When Y₈In₇SbO₂₄ in P1̄, No. 2 is calculated with r2SCANh, the computed band gap Eg is 2.58 eV. We ran HSE06 on ZnGa₂SiAs₄ in I4̄2m, No. 121 and found that its computed band gap Eg is 1.68 eV. When Sr₂ZnS₃ in Pnma, No. 62 is calculated with HSE06, the computed band gap Eg is 3.38 eV. When Sr₃BN₃ in P4/mmm, No. 123 is calculated with r2SCAN+rVV10, the computed band gap Eg is 0.84 eV. We ran HSE06 on AlWO₃(OH)₃ in P6₃, No. 173 and found that its computed band gap Eg is 5.33 eV. When GdZr₇O₁₅F in P1, No. 1 is calculated with r²SCAN, the computed band gap Eg is 4.29 eV. We ran HSE06 on LaYI₃Br₃ in R3, No. 146 and found that its computed band gap Eg is 4.45 eV. We ran GW (G0W0@r2SCAN) on Ra₂CeO₄ in I4/mmm, No. 139 (start: r²SCAN) and found that its computed band gap Eg is 4.53 eV. When Na2ScGaSe4 in P2/m is calculated with HSE06, the computed band gap Eg is 2.07 eV. We ran HSE06 on wurtzite-derived orthorhombic ZnSnN₂ in Pna2₁, No. 33 and found that its computed band gap Eg is 1.33 eV. We ran DD-RSH-CAM with spin-orbit coupling on Rb3Sr2NbO6 in C2/m and found that its computed band gap Eg is 6.46 eV. When KMo₂O₄F₅ in Pnma, No. 62 is calculated with HSE06+D3, the computed band gap Eg is 4.70 eV. When LiCdSiO₃(OH) in P2₁, No. 4 is calculated with r2SCAN+D4, the computed band gap Eg is 3.38 eV. We ran DD-RSH-CAM with spin-orbit coupling on InAl4N5 in P21 and found that its computed band gap Eg is 4.87 eV. Measurements on Al0.8In0.2N (alloy, P63mc) find a band gap of 4.24 eV (film, along c, 300 K, spectroscopic ellipsometry). We ran HSE06+D3 on TiSi₃₅C₃₆ in P3m1, No. 156 and found that its computed band gap Eg is 3.02 eV. We ran HSE06 on AlSb in P63mc and found that its computed band gap Eg is 1.72 eV. When AlSb (sphalerite, F-43m) is measured, the band gap is 1.6 eV (298 K). When Ca₁₅Sn(CN₂)₁₆ in R3̄m, No. 166 is calculated with B3LYP, the computed band gap Eg is 4.31 eV. When Lu₂Zr₅O₁₃ in I4̄m2, No. 119 is calculated with G0W0 with spin-orbit coupling, the computed band gap Eg is 4.61 eV. When Ba₃SrSn₄O₁₂ in Pmmm, No. 47 is calculated with r2SCANh, the computed band gap Eg is 2.69 eV. We ran DD-RSH-CAM with spin-orbit coupling on Ba3PbSn4O12 in P4mm and found that its computed band gap Eg is 3.63 eV. We ran r2SCAN+rVV10 on Ti₂Nb₄Cd₄Al₂C₃ in P3̄m1, No. 164 and found that its computed band gap Eg is 0.00 eV. When W(N₃)₆ in P3̄, No. 147 is calculated with HSE06, the computed band gap Eg is 2.73 eV. We ran HSE06 on LiMgGa₃SiTe₂Se₆ in P1, No. 1 and found that its computed band gap Eg is 2.84 eV. We ran HSE06 on TlMgB₅O₁₀ in P2₁/c, No. 14 and found that its computed band gap Eg is 3.44 eV. When kieserite-type MgSeO₄·H₂O is calculated with PBEsol, the computed band gap Eg is 3.68 eV. When CaTeF₆ in Fm3̄m, No. 225 is calculated with r2SCAN0, the computed band gap Eg is 6.77 eV. When LaAlN₂ in I4̄2d, No. 122 is calculated with HSE06, the computed band gap Eg is 3.25 eV. We ran G0W0 with spin-orbit coupling on NaBiS2 in I41/amd and found that its computed band gap Eg is 0.49 eV. Measurements on NaBiS2 (alloy, Fm-3m) find a band gap of 1.4 eV (nanostructure, optical absorption). We ran HSE06 on Li4MgGe2TeSe6 in Cc and found that its computed band gap Eg is 2.76 eV. When Li₄CuGa₂SbS₈ in Pmn2₁, No. 31 is calculated with an optimally tuned hybrid with spin-orbit coupling, the computed band gap Eg is 2.72 eV. When LuAu3O6 in P-3m1 is calculated with r²SCAN, the computed band gap Eg is 1.70 eV. We ran HSE06 on KMgBO₃ in P2₁3, No. 198 and found that its computed band gap Eg is 6.27 eV.